W2TiMoS8 in P3m1, Sb substituting for Mo, 1 in 4
functional: GFN1-xTB (tight binding)
remark: doubtful: it relaxed to a cell whose proportions differ from the given one's by over 8%
density of states N(E) averaged over approximately EF ± 0.4 eV: 0.371 states/eV per atom

tetragonal Sc6ZnSnN8 in P-42m, Hf_Sc defect (site 2 of 3), 1/12 substitution
functional: r²SCAN
length of lattice vector a: 4.892 Å
unit cell dimension c: 9.662 Å
mean dopant–neighbour distance over the 4 closest atoms: 2.059 Å
lattice volume change on a per-atom basis: 0.737 %

trigonal Cd2HgSSe2 in P3m1, (11-20) facet, 4.3 Å thick layer
functional: r²SCAN+SOC
electron affinity (EA): 3.87 eV

tetragonal KNaS in P4/nmm, neutral v_K defect, 24-atom host supercell, chemical potentials taken from the elemental phases
functional: r²SCAN
formation enthalpy: 3.29 eV

hexagonal VW5N6 in P-6m2, O_N defect (site 1 of 3), 1/24 substitution
functional: r²SCAN+D3(BJ)-ATM
ΔE_sub: -0.31 eV

hexagonal neptunium trichloride in P63/m, (0001) facet, 4.2 Å thick layer
functional: LDA+U+SOC
remark: doubtful: it includes the strain energy of another functional's geometry
surface formation energy: 0.24 J m-2

PdNi2 in P-3m1, (10-10) surface, 4.5 Å film
functional: vdW-DF2
density of states N(E) averaged over approximately EF ± 0.2 eV: 1.779 states/eV per atom
degree of spin polarisation around EF: -66.34 %
largest atomic spin magnetic moment: 0.769 μB

Co2Ni2GeSi3 in Fmm2, (110) surface, 11.0 Å film
functional: LDA
net magnetic moment μ: 0.00 Bohr magnetons per atom

SrCaInN in Cmcm, (110) surface, 10.6 Å film
functional: BLYP
remark: doubtful: it includes the strain energy of another functional's geometry
surface formation energy: 0.70 J m-2

monoclinic La8AuZn2 in C2/m, (100) facet, 9.0 Å thick layer
functional: PET-OMAD-S (machine-learned potential)
surface formation energy: 0.76 J m-2

monoclinic Zr3Ni4Si2Ge2 in Cm
functional: SG4
mean atomic volume: 14.3 Å³ per atom

orthorhombic ZrNb2C3 in Immm, neutral v_Zr defect, 30-atom host supercell, chemical potentials taken from the elemental phases
functional: SCAN+rVV10
remark: doubtful: it includes the strain energy of another functional's geometry
formation enthalpy: 6.19 eV

trigonal YCuSe2 in P3m1, neutral v_Cu defect, 36-atom supercell
functional: r²SCAN
average nearest-neighbor outward relaxation at the defect site: 0.027 Å
max. displacement of host atoms: 0.051 Å

tetragonal MnFe2Co2Ni7 in P-4m2, neutral Co_Fe defect, 48-atom supercell
functional: r²SCAN
density of states N(E) averaged over approximately EF ± 0.4 eV: 0.601 states/eV per atom
degree of spin polarisation around EF: -50.12 %
total spin moment ms of the cell: 69.91 μB
largest atomic spin magnetic moment: 3.546 μB

hexagonal Pt2B in P63/mmc, Ir_Pt defect, 1/16 substitution
functional: BLYP
density of states N(E) averaged over approximately EF ± 0.4 eV: 0.504 states/eV per atom

rhombohedral H4MnAs3NS6 in R3, C_N defect, 1/4 substitution
functional: PBEsol
ΔE_sub: 1.90 eV

tetragonal MgIn2SiN4 in I-42m
functional: HSEsol
calculated bandgap energy: 2.40 eV

monoclinic MgLaCuAsP in Cm
functional: r²SCAN
mean atomic volume: 21.4 Å³ per atom

K2Mg2Si2O7 in P-31m
functional: PBEsol
mean atomic volume: 11.3 Å³ per atom

tetragonal Fe5PtPd3Ni in P4mm
functional: PBEsol
mean atomic volume: 12.8 Å³ per atom

beta-gallium(II) sulfide, Hg_Ga defect, 1/16 substitution
functional: r²SCAN+D3(BJ)-ATM
calculated max. energy gap near EF: 1.551 eV
calculated occupied-unoccupied gap: 0.000 eV
lab value: undoped GaS (P63/mmc): band gap = 2.55 eV (derivative of transmittance and reflectance spectra)

SrRh2Sn2 in P4/nmm, (100) surface, 6.8 Å film
functional: PET-OMAD-S (machine-learned potential)
surface formation energy: 1.02 J m-2

rhombohedral Nb2CSb in R-3m, Sn_Sb defect, 1/13 substitution
functional: PBEsol
density of states N(E) averaged over approximately EF ± 0.4 eV: 0.641 states/eV per atom

orthorhombic ordered Si0.5Ge0.2Sn0.3 in Imm2
functional: r²SCAN
length of lattice vector a: 4.110 Å
unit-cell parameter b: 4.114 Å
unit cell dimension c: 29.26 Å